First-principles data

HSE06 predicts that stishovite (SiO2) (P42/mnm) has a computed electronic band gap of 7.66 eV. As measured, it has an optical gap of 8.75 eV (single crystal, 290 K, optical absorption threshold). r2SCAN predicts that Gd3Pd2Tl3 (P-62m) has a surface energy for the energetically favored orientation and termination of 0.83 J/m^2 and a work function Φ for the most stable facet and termination of 3.95 eV. r2SCAN predicts that Mn3As2 (No. 12) (remark: the magnetic order is undecided) has a highest magnetic moment on any atom of 4.09 μ_B, a Js of 0.00 T, an abs((N_↑ − N_↓)/(N_↑ + N_↓)) at EF of 0.00 % and an E(lowest non-FM order) − E(FM) of -109 meV per magnetic atom. an optimally tuned hybrid (PBE-based, with a spin-orbit correction) gives Ra2WO5 (No. 1) a computed Eg,dir − Eg,fund (OT hybrid functional) of 0.05 eV. r2SCAN gives AuZr15O32 (No. 121) a mean atomic volume of 11.3 Å³/atom. r2SCAN gives Hf4NbC5 (R-3m) a crystallographic density Dx of 11.78 g/cm3, an energy relative to competing phases of 7 meV/atom, an E_coh per atom of 8.04 eV per atom and a DOS at EF of 0.21 per eV per atom. r2SCAN predicts that the (11-22) surface of LuNi4B (P6/mmm) (no spin) has a specific surface energy of 2.23 J/m^2. r2SCAN+rVV10 gives AgMgGaTe3 (No. 122) a modulus of rigidity of 15 GPa and a Young's modulus of 41 GPa. MS2 predicts that RhZn (Pm-3m) has a crystallographic density Dx of 10.68 g/cm3 and a DOS at EF of 0.44 per eV per atom. derived from HSE06, and from the study of doping limits (r2SCAN, against HSE06's band edges) predicts that CuZn2GaTe4 (No. 121) has a separation of the n-type and p-type Fermi-level pinning energies of 0.80 eV. a learned potential, on slabs that it relaxed and DFT didn't gives CaGe2O5 (P-1) a ⟨γ⟩_Wulff (MLIP-relaxed slabs, not DFT-relaxed) of 1.21 J/m^2, a relative area of the predominant {hkl} family on the equilibrium crystal shape (ECS), from MLIP-optimized slabs without DFT reoptimization of 33 %, a flatness of the Wulff construction from slabs optimized with a machine-learned interatomic potential and not with DFT of 1.73, an equilibrium crystal shape (ECS) elongation from MLFF-relaxed slabs without DFT relaxation of 1.21 and a sphericity Ψ of the Wulff construction from slabs optimized with a machine-learned interatomic potential and not with DFT of 0.869. r2SCAN+rVV10, against HSE06's band edges predicts that a bismuth-on-tellurium substitution in ordered GeTe0.25Se0.75 (No. 31) has an EA − EV of 0.04 eV and an ionisation energy of the defect's deepest level with respect to the closer band edge of 0.04 eV. r2SCAN gives boron in an interstitial position in Ti6N (No. 162) a B–host binding energy for a single guest atom of 0.50 eV, a relaxation volume of one B interstitial of 8.9 Å^3 and a B-induced change in net cell magnetic moment (one atom added) of 0.00 μ_B. r2SCAN gives LiSc2O3 (Immm) (remark: 54% if the elements aren't told apart) a relative area of the most exposed facet family in the Wulff construction of 47 %. HSEsol predicts that Cd8Al8Sb7AsTe8 (No. 1) has a computed SOC-corrected band gap of 1.46 eV, a crystallographic density Dx of 5.20 g/cm3 and an energy relative to competing phases of 28 meV/atom. r2SCAN predicts that NaCl-type PrBi has an E_form of -1.22 eV per atom. Experiment gives it a formation enthalpy of -47.8 kcal/mol, or -1.04 eV/atom (NaCl type).